Computed values

- beta-NiAl: DFT-LDA volume 11 Å³/atom; vs expt.: volume = 11.96 Å³/atom (diffraction)
- Cu2CdSnO4 (P312, trigonal), (10-10) in-plane biaxial strain of +3%: DFT (PBEsol) volume 14 Å³/atom
- Sn2GeSi (Pm, monoclinic), uniaxial strain ∥ [001]: -3%: DFT (PBE) volume 28 Å³/atom
- GaBAsSb (P3m1, trigonal): DFT (PBE) volume 21 Å³/atom